Simulation summary

| Formula | Space group | System | experimental value | Theory | Result |
|---|---|---|---|---|---|
| Ruddlesden–Popper Cs2CdCl4 | I4/mmm | (100) surface, 13.4 Å film | Cs2CdCl4 (Ruddlesden-Popper n=1, I4/mmm): optical gap = 4.91 eV (nanostructure, 11 nm, diffuse reflectance UV-vis) | PW91 | calculated band gap 2.90 eV |
| ordered Hf0.5Zr0.5N | P4/mmm | (1 1 0)-oriented surface, thickness t = 9.1 Å | - | DFT (PBE) | work function 2.23 eV |
| ilmenite-type manganese metastannate | - | - | - | DFT (r2SCAN) | largest spin moment on one atom 4.155 μB |
| NiPtSi2 | Pmn2_1 | - | - | DFT-LDA | density of states within about 0.2 eV of the Fermi level 0.271 states/eV per atom |